crystal	symmetry	system	expt.	functional	result
AlPd2Ba	Pmmn	-	-	r2SCAN+rVV10	formation energy from the elements -0.7 eV/atom
zircon-type CrCaO4 (310) surface	-	spin polarization neglected	-	r2SCAN meta-GGA	specific surface energy 0.5 J/m^2
Mg16Al12Sn	I-43m	-	-	the bands' velocities (r2SCAN, with PBEsol's spin-orbit correction)	unscreened free-carrier plasma energy (r2SCAN meta-GGA, any SOC correction included) 4.29 eV
NiSrAs2	Cmcm	-	-	r2SCAN+rVV10, from the optical spectrum	intraband plasma frequency 3.84 eV
Pb3Ca2O8	C2/m	-	-	r2SCAN, over all directions	electron effective mass 0.38 m₀
GaInZn3O6	R3m	-	-	r2SCAN meta-GGA	a-axis lattice thermal conductivity at room temperature (r2SCAN, phonon BTE) 27.76 W/mK; lattice thermal cond. κ_latt ∥ b (T = 300 K, r2SCAN, Boltzmann eq.) 27.76 W/mK; κ_L along c at room temperature (r2SCAN-BTE) 14.24 W/mK; phonon mean free path at 50% cumulative lattice thermal conductivity at room temperature (BTE, r2SCAN) 125.7 nm; isotopically pure average lattice thermal conductivity at room temperature (r2SCAN, BTE) 24.20 W/mK; four-phonon (4ph) share of scattering among the phonons responsible for heat transport at room temperature from the Peierls–Boltzmann equation in r2SCAN 7.3 %
In5As3S3	Cm	temperature: 300	-	r2SCAN meta-GGA	maximum directional lattice thermal conductivity at room temperature from the Boltzmann transport equation with r2SCAN 7.50 W/mK; isotopically pure average lattice thermal conductivity at room temperature (r2SCAN, BTE) 6.91 W/mK; four-phonon (4ph) share of scattering among the phonons responsible for heat transport at room temperature from the Peierls–Boltzmann equation in r2SCAN 11.2 %; phonon mean free path at 50% cumulative lattice thermal conductivity at room temperature (BTE, r2SCAN) 200.9 nm; a-axis lattice thermal conductivity at room temperature (r2SCAN, phonon BTE) 7.29 W/mK; lattice thermal cond. κ_latt ∥ b (T = 300 K, r2SCAN, Boltzmann eq.) 6.04 W/mK
CdCN2	R-3m	-	volume = 13.10 Å³/atom (diffraction)	r2SCAN+rVV10	volume 13 Å³/atom
ZnHf2C	P6_3/mmc	-	-	r2SCAN meta-GGA	volume 16 Å³/atom
Au(NO2)(NO3)4	P21/c	(001) surface	-	r2SCAN meta-GGA	specific surface energy 0.1 J/m^2
HfMgN2	R-3m	-	-	r2SCAN meta-GGA	formation energy from the elements -1.7 eV/atom
Cd10Au4As	R3m	-	-	r2SCAN meta-GGA	calculated density 10.41 g cm⁻³; E_compound − E_competing phases 104 meV atom⁻¹; cohesive energy 1.90 eV/atom; density of states at the Fermi energy 0.28 per eV per atom